Formula & Symmetry & Case & expt. & Functional & Remark & Calculated band gap [eV] \\
\hline
B2Se3 & R-3c & - & - & HSE06@PBE & - & 1.8 \\
NiPt$_{3}$GeSi$_{3}$ & Pm & uniaxial [100] strain of -1% & - & DFT (PBE) & - & 0.0 \\
TiSe2O6 & P21/c & - & - & PBE0 & - & 4.7 \\
Ca$_{2}$H$_{2}$ClBr & P4mm & - & - & GW (G₀W₀@PBE) & - & 6.3 \\
Al$_{4}$Ni$_{3}$Pt & P4/mmm & - & - & DFT-LDA & - & 0.0 \\
PbSiC$_{2}$ & P3m1 & - & - & HSE06@PBE & - & 1.0 \\
half-Heusler SnPtMn & F$\bar{4}$3m & - & - & DFT-LDA & - & 0.0 \\
Ce2SnO6 & P-3m1 & - & - & HSE06 hybrid DFT & - & 3.0 \\
B$_{2}$Al$_{3}$As$_{4}$Sb & Cm & - & - & PBE0 & doubtful: the step to a band edge, which was taken from another method's bands, may not hold here & 0.5 \\
w-InN & - & - & band gap = 0.7 eV (photoluminescence) & PBE0 & - & 1.4 \\
zinc blende MgO & - & - & MgO (rock-salt, Fm-3m): band gap = 7.8 eV (approximate) & HSE06 hybrid DFT & - & 5.2 \\
K$_{2}$GeF$_{6}$ & P$\bar{3}$m1 & uniaxial [0001] strain of +1% & - & HSE06@PBE & - & 8.4 \\